Simulation summary

compound, space group, case, theory, remark, result, experiment
YSiTe, P4/nmm, -, r²SCAN+D4, -, energy of formation -0.91 eV/atom, -
Nd3N2SeBr, Pnma, -, r²SCAN+rVV10, -, energy of formation -1.85 eV/atom, -
BaErCu3Zn, P3m1, -, r2SCAN, 4f moments left out, net moment 0.00 μB/atom, -
monoclinic TlSbO₂, No. 11, -, HSE06, -, calculated band gap 2.89 eV, -
MoPt2-type VPt2, Immm, (110) surface, PBE, -, surface energy 1.95 J/m2, -
Ca2TiSnO6, P21/c, "neutral O vacancy, O-rich", r2SCAN, -, defect formation energy 4.65 eV, -
"Al2O3: α-Al2O3 with 1 N added and 3 O removed, in charge state +1, structure f6ee39", -, -, PBEsol, -, energy from the start -0.24 eV, -
T1-Mo₅Si₃, -, -, r²SCAN+rVV10, -, volume 14.1 Å³/atom, volume = 14.17 Å³/atom (diffraction)
fcc La, -, treated as non-magnetic, r2SCAN, -, volume 36.9 Å³/atom, La (Fm-3m): volume = 37.30 Å³/atom (diffraction)
SrNbO2N, Ima2, (310) surface, band alignment in G0W0 (on r²SCAN's bands), -, ionisation energy by G0W0 at the most stable face 6.10 eV; electron affinity by G0W0 3.31 eV, -
Sn2OIF, Cmme, -, r²SCAN+rVV10, -, energy of formation -1.44 eV/atom, -
ErPt2Si2, I4/mmm, (103) surface, r2SCAN, -, work function 4.46 eV, -